Formula  Symmetry  System  Method  Remark  Result  observed
Cd4Mg2S3Se3  P-3m1  -  GGA-PBE  -  calculated VBM–CBM gap 0.00 eV  -
ordered Sn0.25Ge0.75S  Pm, #6  -  rev-vdW-DF2  -  orientationally averaged effective hole mass (harmonic average) 0.443 m_0  -
CoNiGe2  Pmn2_1, #31  +2.25% shear deformation between [001] and [010]  LDA  -  density of states within about 0.2 eV of the Fermi energy 0.374 states/eV per atom  -
ZnGeN2  R3m, #160  10 GPa  RPBE  -  calculated VBM–CBM gap 0.00 eV  ZnGeN2 (Pna21) at ambient pressure: band gap = 3.2 eV (powder, diffuse reflectance at room temperature)
SnWS5  C2, #5  +1.5% shear deformation between [010] and [100]  GGA-PBEsol  doubtful: the cells may differ in a second way, such as a distortion that only some of them made, so their differences needn't come from the stated change  orientationally averaged effective hole mass (harmonic average) 0.894 m_0; strain energy -0.666 meV/atom; shear stress τ -0.080 GPa  -
InAl5  C2/m, #12  ε_[001] = +4.5%, uniaxial  GGA-PBE  -  density of states within about 0.2 eV of the Fermi energy 0.415 states/eV per atom; strain energy 2.402 meV/atom; uniaxial stress (tension positive) 1.219 GPa  -
ordered Si0.5Sn0.5  P3m1, #156  -  GFN1-xTB (tight binding)  without LO-TO splitting  maximum zone-center phonon frequency (no LO-TO splitting) 487 cm^-1  -
ordered W0.75Mo0.25S2  P-6m2, #187  ε_[0001] = -1.2%, uniaxial  PBE+D3(BJ)  -  ε(0) 12.3  -
scheelite ZrGeO4  -  -  GGA-PBEsol  -  unit-cell parameter a 4.869 Å; length of lattice vector c 10.54 Å; crystallographic density D_x 6.061 g/cc; mean nearest-neighbour (NN) spacing 1.840 Å; min. O–1NN distance 1.780 Å; largest O–ligand distance in the first coordination shell 1.780 Å  a = 4.866, c = 10.55 Å (X-ray diffraction)
Nb2CPb  P6_3/mmc, #194  -  LDA (VWN)  -  calculated VBM–CBM gap 0.00 eV  -
BiSbSeTe2  R3m  -  optB88-vdW  -  elastic tensor component C33 33.00 GPa; elastic tensor component C44 18.55 GPa  -
Ga4Te2SeS  P3m1, #156  -  PET-OMAD-S+D3(BJ) (machine-learned potential)  -  elastic tensor component C44 12.75 GPa; Hill-averaged Poisson ratio 0.266  -
W3MoSe4Te4  Pmm2, #25  -  rev-vdW-DF2  doubtful: it includes the strain energy of another functional's geometry  ΔE_f -0.30 eV per atom  -
Sr2HfNbO6  P4/mmm, #123  -  GGA-PBEsol  -  ΔE_f -3.13 eV per atom  -
Pb2AlTaO6  P4/mmm, #123  -  MACE-MPA-0 (machine-learned potential)  -  elastic tensor component C44 105.3 GPa; Hill-averaged Poisson ratio 0.262; polycrystalline longitudinal sound velocity 5.633 km/s; polycrystalline transverse sound velocity 3.199 km/s; Debye temperature Θ_D from the average sound velocity 453.8 K  -
Tl2CdGeTe4  I-42m  +2% uniaxial strain along [001]  GGA-PBE  -  cell volume per atom 34.4 Å^3/atom  unstrained Tl2CdGeTe4 (I-42m): volume = 31.08 Å³/atom (175 K, diffraction)
Sr2ScNbO6  Amm2, #38  +3% equibiaxial strain in (010), other strain components zero  WC  -  strain energy 23.01 meV/atom; mean in-plane normal stress in the tension-positive convention 8.374 GPa  -
Al4PN3  P-43m, #215  -  MACE-MPA-0 (machine-learned potential)  without LO-TO splitting  maximum zone-center phonon frequency (no LO-TO splitting) 568 cm^-1  -
Sb2S3  R-3m, #166  ε_biax = -1% in the (0001) plane  LDA (VWN)  doubtful: it includes the strain energy of another functional's geometry  strain energy -1.103 meV/atom  -
ordered Sn0.5Ge0.5C7  Imm2, #44  -  GGA-PBE  -  crystallographic density D_x 4.745 g/cc; mean nearest-neighbour (NN) spacing 1.614 Å; unit-cell parameter a 5.456 Å; b lattice parameter 5.730 Å; length of lattice vector c 8.048 Å; Sn-site bond length averaged over the 4 nearest neighbours 1.957 Å  -
Mo2CoPtSi2  R-3m, #166  -  LDA  -  cell volume per atom 15.5 Å^3/atom  -
CoNiAl2  Cmcm, #63  ε_biax = +2% in the (001) plane  EAM (force field)  -  cell volume per atom 13.6 Å^3/atom  -
CrFeRh2  I4/mmm, #139  -  GGA-PBEsol  doubtful  cell volume per atom 12.7 Å^3/atom  -
Ru3Pt  Immm, #71  -  GGA-PBE  doubtful: it includes the strain energy of another functional's geometry  ΔE_f 0.39 eV per atom  -